DFT results

crystal, symmetry, case, theory, remark, result, experimental value
Ti2CN, "R-3m, No. 166", "(11-20) face, 4.5 Å film", WC, -, E_vac − E_F 3.53 eV, -
ordered Hf0.5Zr0.25Ti0.25NBr, "Fmm2, No. 42", "2D sheet, 1 layer", rev-vdW-DF2, doubtful, conduction band minimum below the vacuum level 5.19 eV, -
alpha-Ta2C, "P-3m1, No. 164", -, DFT-PBEsol, -, DOS near E_F (about ±0.2 eV) 0.239 states/eV per atom; Fermi velocity averaged over the Fermi surface 4.154 10⁵ m/s, -
ullmannite (NiSbS), -, "(001) face, 8.9 Å film", DFT-r2SCAN, -, DOS near E_F (about ±0.2 eV) 0.455 states/eV per atom, -
NbWMo, -, "slab cut parallel to the (010) plane, about 9 Å thick (on the ordered crystal's own axes), with Ta for the outermost Mo", DFT-PBE, -, average nearest-neighbor distance ⟨d_NN⟩ 2.736 Å; out-of-plane distance between the outermost atoms 6.938 Å; distance from a substituted site to the nearest host atom in the film 2.733 Å, -
MgGeTi2O6, R3, -, WC, -, electron effective mass 2.38 mₑ, -
CdNi2O4, Fd-3m, -, DFT-PBE, -, magnetic moment 0.29 μ_B/atom, -
ordered In0.75Ga0.25P, "P1, No. 1", -, PBE+D3, -, computed E_g 0.50 eV, "In0.75Ga0.25P (P63mc): band gap 1.6 eV (nanostructure, 10 K, photoluminescence assigned to band-to-band emission)"
Al2Ge2O7, C2/c, "(001) surface, 9.1 Å film", r²SCAN+rVV10, -, VBM depth below vacuum 8.39 eV, -
L21 MnCo2Sb, -, "(110) face, 8.4 Å film", DFT (LDA), -, magnetic moment 1.33 μ_B/atom, -
tetragonal LaVO4, "I41/amd, No. 141", "(110) face, 10.5 Å film", DFT-r2SCAN, -, surface energy per unit area 0.76 J/m^2, -
FeSi-type RhSn, -, "(001) face, 10.2 Å film", PW91, -, DOS near E_F (about ±0.2 eV) 0.518 states/eV per atom, -
BaSrTi2O6, R3m, -, revPBE, -, formation energy from the elements -3.11 eV/atom, -
HfTiO4, P21, "(001) surface, 15.1 Å film", DFT-PBE, doubtful: it includes the strain energy of another functional's geometry, surface energy per unit area 2.48 J/m^2, -
TiNbMo2, "Imm2, No. 44", "(010) face, 6.6 Å film", DFT (LDA), -, DOS near E_F (about ±0.2 eV) 1.302 states/eV per atom, -
TiIrO4, "I-4m2, No. 119", -, vdW-DF2, -, DOS near E_F (about ±0.2 eV) 0.630 states/eV per atom, -
Zn4S3O, P-43m, -, DFT (LDA), -, cell volume per atom 16.8 Å³/atom, -
ZrTiSi4, F222, "neutral Ti-on-Zr antisite, 36-atom cell", DFT-PBE, -, DOS near E_F (about ±0.4 eV) 0.368 states/eV per atom, -
CuAgLi2H4O4, "P2, No. 3", "Li-site Mg (MgLi) (site 2 of 2), 1 in 4", rev-vdW-DF2, -, ΔE_sub -0.28 eV, -
ordered KNaSi0.75Ge0.25As2, "C2, No. 5", -, TPSS, doubtful, directionally averaged hole effective mass (harmonic mean) 1.351 mₑ, -
Hf3S2Se2Te2, -, "P substituting for Te in a sheet, 1 in 6", DFT-r2SCAN, -, ΔE_sub 0.77 eV, -
Zr3CN2, "I4/mmm, No. 139", "N-site O (ON), 25% O", LAK, -, DOS near E_F (about ±0.4 eV) 0.268 states/eV per atom, -
α-PtO2, P-3m1, "sheet, 2 layers", LDA (VWN), -, directionally averaged hole effective mass (harmonic mean) 2.144 mₑ, -
Ga2AlP3, "I-4m2, No. 119", "(100) face, 3.9 Å film", DFT-PBEsol, -, VBM depth below vacuum 5.73 eV, -
CrSBr, "Pmmn, No. 59", "neutral S vacancy (VS), 36-atom cell, from the pure elements", rVV10, -, defect formation enthalpy ΔH_f 3.03 eV, -
Sc2CS, "R3m, No. 160", "neutral Sc vacancy (VSc) (13-fold site), 28-atom cell", DFT-PBEsol, -, max. displacement of host atoms 0.488 Å, -
NiPS3, -, "neutral P vacancy in a sheet, 30-atom cell", DFT-PBEsol, doubtful, computed HOMO-LUMO gap 0.000 eV, -
Ag2NbAsO6, "R32, No. 155", -, MACE-MPA-0 (machine-learned potential), doubtful: it relaxed to a cell whose proportions differ from the given one's by over 8%, largest normal-mode wavenumber at the simulation cell's Brillouin-zone center 823.4 cm⁻¹; excess enthalpy over a mechanical mixture of R-3c AgAsO3 and R-3c AgNbO3 19.02 meV/atom, -
NbWSe3Te, "P3m1, No. 156", "Se-site Sb (SbSe) (site 3 of 3), 1 in 12", PBE+D3(BJ), -, unit-cell parameter a 3.410 Å; length of lattice vector c 12.86 Å; average distance from the dopant site to its 3 nearest neighbors 2.747 Å; ΔV/V (per-atom volumes) 0.107 %, -
Pt2SSe3, P3m1, -, SevenNet-0 (machine-learned potential), doubtful: it includes the strain energy of another functional's geometry, formation energy from the elements -0.33 eV/atom, -
WSiGe, "Pmmn, No. 59", "(010) face, 12.1 Å film", DFT-PBEsol, -, E_vac − E_F 4.52 eV, -
SnGe4Si, "C2, No. 5", "neutral interstitial Li atom (Li(i)), 24-atom cell, from the pure elements", PET-OMAD-S (machine-learned potential), -, defect formation enthalpy ΔH_f -0.22 eV, -